Calculated properties

| Crystal | Symmetry | Case | Method | Result | measured |
|---|---|---|---|---|---|
| monoclinic As2BSc | #8 | neutral O interstitial defect (O_{i}), relative to the pure elements, supercell of 36 atoms | PBE | defect formation enthalpy ΔHf -2.70 eV | - |
| trigonal MoP3TaW | #156 | (11-20)-oriented surface, 8.1 Å thick film | r2SCAN | N(E) within ~0.2 eV of EF 0.668 states/eV per atom | - |
| Hf2TiS6 | C2/m | sheet, 2 layers | rev-vdW-DF2 | cleaving energy 0.35 J m-2 | - |
| HfWN2 | P-6m2 | (11-20) surface, 5.8 Å film | PET-OMat-S (machine-learned potential) | E_surf 1.94 J m-2 | - |
| orthorhombic Sb2Te3 | #71 | Bi at the Te position (Bi_{Te}) (site 2 of 4), dopant: Bi, 16.7% | PBEsol | N(E) within ~0.4 eV of EF 0.557 states/eV per atom | - |
| orthorhombic ordered Sn0.5Ge0.5O2 | #31 | (100)-oriented surface, 7.7 Å thick film | PBEsol+D3(BJ) | VBM depth below vacuum 6.49 eV | - |
| rutile WO2 | P42/mnm | (100) surface, 15.0 Å film | WC | N(E) within ~0.2 eV of EF 0.253 states/eV per atom | - |
| BaHfN2 | R3m | - | HSE06 | calculated band gap Eg 2.73 eV | BaHfN2 (P4/nmm): band gap = 2.17 eV (polycrystal, optical absorption edge) |
| monoclinic AuLiTe4 | #13 | (010)-oriented surface, 13.1 Å thick film | PBE+D3(BJ) | calculated band gap Eg 0.43 eV | - |
| trigonal Pt3SSe5 | #157 | two-dimensional crystal, 3 monolayers | PET-OMat-S+D3(BJ) (machine-learned potential) | cleaving energy 0.73 J m-2 | - |
| monoclinic SSeW | #12 | two-dimensional crystal, 2 monolayers | r2SCAN+D3(BJ) | cleaving energy 0.46 J m-2 | - |
| rhombohedral AgAu | #166 | (10-11)-oriented surface, 7.5 Å thick film | PET-OMat-S (machine-learned potential) | E_surf 0.80 J m-2 | - |